Simulation summary

compound, symmetry, theory, remark, result, measured
α-Sr3(PO4)2, R-3m, rev-vdW-DF2, -, lattice constant a 5.395 Å; lattice constant c 19.834 Å, "a = 5.39 Å (single crystal, single-crystal diffraction)"
Ba3 O13 V4, C2/c, PBE+D3, -, lattice constant a 15.903 Å; lattice constant b 8.884 Å; lattice constant c 10.253 Å; cell angle β 111.00 degrees, "a = 16.107, b = 8.949, c = 10.171 Å (powder XRD, on the paper's own axes)"
orthorhombic dicobalt silicide, -, BEEF-vdW, -, lattice constant a 4.912 Å; lattice constant b 3.731 Å; lattice constant c 7.045 Å, "a = 4.906, b = 3.729, c = 7.09 Å (powder, Guinier X-ray diffraction, on the paper's own axes)"
LaRhO3, Pnma, B3LYP, -, lattice constant a 5.802 Å; lattice constant b 7.963 Å; lattice constant c 5.573 Å, "a = 3.94 Å (perovskite, only a listed, on the paper's own axes)"
Na2 O1 Sb2 Ti2, I4/mmm, HSEsol, -, lattice constant a 4.121 Å; lattice constant c 16.453 Å, "a = 4.16, c = 16.558 Å (anti-K2NiF4 type, 150 K, powder neutron diffraction)"
tin selenohypodiphosphate (Sn₂P₂Se₆), P2₁/c, r²SCAN+rVV10, -, lattice constant a 6.852 Å; lattice constant b 7.673 Å; lattice constant c 11.909 Å; cell angle β 124.36 degrees, "a = 6.808, b = 7.682, c = 11.667 Å (single crystal, 293 K, single-crystal X-ray diffraction, on the paper's own axes)"
Magnéli phase tetravanadium heptoxide, -, rVV10, -, lattice constant a 5.569 Å; lattice constant b 6.835 Å; lattice constant c 7.062 Å; cell angle α 64.46 degrees; cell angle β 70.73 degrees; cell angle γ 75.31 degrees, "a = 5.504 Å (four-circle X-ray diffraction, on the paper's own axes)"
antifluorite lithium sulfide, Fm3̄m, PBEsol, -, lattice constant a 5.651 Å, "a = 5.71 Å (fluorite, X-ray diffraction)"
NaMgF3, Pnma, SCAN, -, lattice constant a 5.450 Å; lattice constant b 7.565 Å; lattice constant c 5.280 Å, "a = 5.503 Å (291 K, X-ray powder diffraction, on the paper's own axes)"
B19 TiPd, Pmma, MS2, -, lattice constant a 4.569 Å; lattice constant b 2.763 Å; lattice constant c 4.844 Å, "a = 4.55 Å (powder, X-ray diffraction, on the paper's own axes)"
Li2 Mo1 O6 Te1, P2₁/c, MS2, -, lattice constant a 5.351 Å; lattice constant b 13.024 Å; lattice constant c 8.425 Å; cell angle β 124.70 degrees, -
cerium tetraboride (CeB₄), P4/mbm, AM05, -, lattice constant a 7.123 Å; lattice constant c 4.037 Å, "a = 7.203, c = 4.101 Å (diffraction)"
B2 ScCu, Pm3̄m, r²SCAN+D3, -, lattice constant a 3.212 Å, "a = 3.256 Å (CsCl type, 298 K)"
Li1 O8 W2 Yb1, P2/c, LDA, -, lattice constant a 4.902 Å; lattice constant b 5.755 Å; lattice constant c 10.719 Å; cell angle β 114.69 degrees, -
rock-salt tantalum carbide, -, optB88-vdW, -, lattice constant a 4.479 Å, "a = 4.456 Å (fcc, 298 K)"
Cs2 Hg3 I8, Cm, revTPSS, it relaxed far from the starting structure, lattice constant a 7.633 Å; lattice constant b 22.538 Å; lattice constant c 8.235 Å; cell angle β 108.65 degrees, -
Ge1 In2 Na2 Se6, Cc, PBE0, -, lattice constant a 12.725 Å; lattice constant b 8.344 Å; lattice constant c 12.974 Å; cell angle β 108.35 degrees, -
Cu2 Sc1, I4/mmm, B3LYP, -, lattice constant a 3.354 Å; lattice constant c 8.376 Å, -
magnesium plumbide (Mg₂Pb), Fm3̄m, BLYP, -, lattice constant a 7.006 Å, a = 6.84 Å (fluorite type)
defect chalcopyrite HgIn2Te4, I-4, BLYP, -, lattice constant a 6.634 Å; lattice constant c 13.068 Å, "a = 6.186, c = 12.37 Å (defect chalcopyrite, 298 K, structure assignment uncertain)"
thallium (Tl), P6₃/mmc, B3LYP, -, lattice constant a 3.692 Å; lattice constant c 5.648 Å, "a = 3.457, c = 5.525 Å (α)"
copper zinc germanium selenide (Cu₂ZnGeSe₄), I4̄, revPBE+D3, -, lattice constant a 5.552 Å; lattice constant c 11.031 Å, "a = 5.607, c = 11.04 Å (powder XRD)"
CuB2O4, I-42d, LDA, -, lattice constant a 11.368 Å; lattice constant c 5.558 Å, "a = 11.506, c = 5.644 Å (tetragonal)"
cadmium telluromolybdate (CdMoTeO₆), P4̄2₁m, r²SCAN+D4, -, lattice constant a 5.275 Å; lattice constant c 9.053 Å, "a = 5.284, c = 9.059 Å (powder X-ray diffraction)"
dolomite calcium magnesium carbonate, R3̄, LAK, -, lattice constant a 4.812 Å; lattice constant c 15.955 Å, "a = 4.806, c = 16.006 Å (diffraction)"
chlorargyrite (silver chloride), -, B3LYP, -, lattice constant a 5.718 Å, a = 5.558 Å (rock salt)
TmIn3, Pm-3m, PBE, -, lattice constant a 4.623 Å, a = 4.549 Å (diffraction)
NaB15, Imma, r2SCAN, -, lattice constant a 5.833 Å; lattice constant b 10.257 Å; lattice constant c 8.430 Å, "a = 5.847, b = 10.298, c = 8.415 Å (diffraction, on the paper's own axes)"
Cs2MgGe3Se8, P212121, PBEsol, -, lattice constant a 7.631 Å; lattice constant b 12.719 Å; lattice constant c 17.758 Å, "a = 7.663, b = 12.724, c = 17.772 Å (293 K, diffraction, on the paper's own axes)"
Heusler LiPd2Ge, Fm-3m, vdW-DF2, -, lattice constant a 6.296 Å, "a = 6.008 Å (Heusler L21, 300 K, powder XRD)"
Ni2 Sn1 Ti1, Fm3̄m, RPBE, -, lattice constant a 6.177 Å, a = 6.09 Å (L2_1)
TlSe-type thallium indium ditelluride, -, r²SCANh, -, lattice constant a 8.648 Å; lattice constant c 7.276 Å, "a = 8.478, c = 7.186 Å (diffraction)"